First-principles data

HSE06+SOC run on In2Te5(I) in Cc, electrons finished: thermopower at 600 K for a doping level of 1e+18 cm⁻³ = -524 uV/K, thermopower at 600 K for a doping level of 1e+19 cm⁻³ = -329 uV/K, thermopower at 600 K for a doping level of 1e+20 cm⁻³ = -154 uV/K, thermopower at 600 K for a doping level of 1e+21 cm⁻³ = -44 uV/K
r2SCAN run on perovskite NaSbO3 in Pnma finished: highest lattice vibrational frequency = 825 cm⁻¹, highest long-wavelength LO phonon frequency ωLO = 825 cm⁻¹, arithmetic mean of the phonon frequencies = 356 cm⁻¹, equivalent Debye temperature for the first phonon frequency moment = 683 K, largest phonon band gap = 85 cm⁻¹, zero-point energy (ZPE) = 66.2 meV atom⁻¹
HSE06+SOC run on Sb3AsTe6 in P21/m finished: electrical conductivity divided by relaxation time (undoped, third-best conducting axis, 300 K) = 0.0067 ×10¹⁸ per Ω m s, electrical conductivity divided by relaxation time (undoped, third-best conducting axis, 600 K) = 0.16 ×10¹⁸ per Ω m s, electrical conductivity divided by relaxation time (undoped, third-best conducting axis, 900 K) = 0.56 ×10¹⁸ per Ω m s
r2SCAN+rVV10 run on AgPF6 in R-3m (remark: has imaginary modes; without LO-TO splitting) finished: maximum zone-center phonon frequency (no LO-TO splitting) = 792 cm⁻¹
r2SCAN+rVV10 run on PdSiS3 in C2/m, #12 finished: enthalpy of formation = -0.6 eV/atom
r2SCAN run on DyPt3B in P4mm, #99 finished: highest lattice vibrational frequency = 635 cm⁻¹, arithmetic mean of the phonon frequencies = 185 cm⁻¹, equivalent Debye temperature for the first phonon frequency moment = 354 K, largest phonon band gap = 182 cm⁻¹, zero-point energy (ZPE) = 34.3 meV atom⁻¹, constant-volume specific heat (Cv, 298 K) = 0.149 J/g·K
r2SCAN run on Ca2CuZn2As3 in P63/mmc, at 300 K finished: lattice thermal conductivity along the a axis within a single 100 nm grain = 3.3 W m⁻¹ K⁻¹, b-axis κph within one 100 nm crystallite = 3.3 W m⁻¹ K⁻¹, phonon thermal conductivity in the c direction inside one 100 nm grain = 1.3 W m⁻¹ K⁻¹
r2SCAN+rVV10 and r2SCAN run on CaAg2SiSe4 in I222, #23 finished: Fröhlich coupling constant α for electrons = 0.998, stabilisation energy of the electron polaron = 19 meV, conduction-band polaron mass = 0.26 mₑ, Fröhlich coupling constant α for holes = 1.23, binding energy E_pol of a hole polaron = 24 meV, polaronic hole mass = 0.41 mₑ
r2SCAN+U run on SrVSi2O6 in C2/c, #15, T = 600 K finished: lattice thermal conductivity along the a axis within a single 100 nm grain = 3.0 W m⁻¹ K⁻¹, b-axis κph within one 100 nm crystallite = 2.3 W m⁻¹ K⁻¹, phonon thermal conductivity in the c direction inside one 100 nm grain = 4.2 W m⁻¹ K⁻¹
r2SCAN+SOC run on Y2Cu2O2TeSe in P4mm, #99, conduction-band electrons finished: thermopower at 300 K for a doping level of 1e+18 cm⁻³ = -364 uV/K, thermopower at 300 K for a doping level of 1e+19 cm⁻³ = -178 uV/K, thermopower at 300 K for a doping level of 1e+20 cm⁻³ = -62 uV/K, thermopower at 300 K for a doping level of 1e+21 cm⁻³ = -69 uV/K
r2SCAN+SOC run on AgMoO3F in P21/m, #11, conduction-band electrons finished: thermopower at 900 K for a doping level of 1e+18 cm⁻³ = -820 uV/K, thermopower at 900 K for a doping level of 1e+19 cm⁻³ = -622 uV/K, thermopower at 900 K for a doping level of 1e+20 cm⁻³ = -424 uV/K, thermopower at 900 K for a doping level of 1e+21 cm⁻³ = -229 uV/K
r2SCAN+rVV10 run on SrGa2Te2Se2 in Cccm, #66, T = 300 K finished: frequency below which phonons contribute 50% of κL in 100 nm grains = 43 cm⁻¹, frequency below which phonons contribute 90% of κL in 100 nm grains = 115 cm⁻¹
r2SCAN+rVV10 run on LaHBr2 in P63/mmc, #194, T = 600 K finished: lattice thermal conductivity along the a axis within a single 100 nm grain = 3.0 W m⁻¹ K⁻¹, b-axis κph within one 100 nm crystallite = 3.0 W m⁻¹ K⁻¹, phonon thermal conductivity in the c direction inside one 100 nm grain = 0.40 W m⁻¹ K⁻¹
r2SCAN run on La2MgTiO6 in P21/c finished: static dielectric constant = 32; vs experimental value: static permittivity = 27 (polycrystal, microwave parallel-plate resonator)
r2SCAN run on Tl3ThF7 in Cmcm, #63 finished: highest polar LO phonon frequency = 473 cm⁻¹
HSE06+SOC run on Ag2BeSnSe4 in I-42m, #121 finished: undoped electrical conductivity over relaxation time along the a axis at 600 K = 0.0069 ×10¹⁸ per Ω m s, undoped electrical conductivity over relaxation time along the a axis at 900 K = 0.12 ×10¹⁸ per Ω m s, conductivity-to-relaxation-time ratio (undoped, c direction, 600 K) = 0.0037 ×10¹⁸ per Ω m s, conductivity-to-relaxation-time ratio (undoped, c direction, 900 K) = 0.060 ×10¹⁸ per Ω m s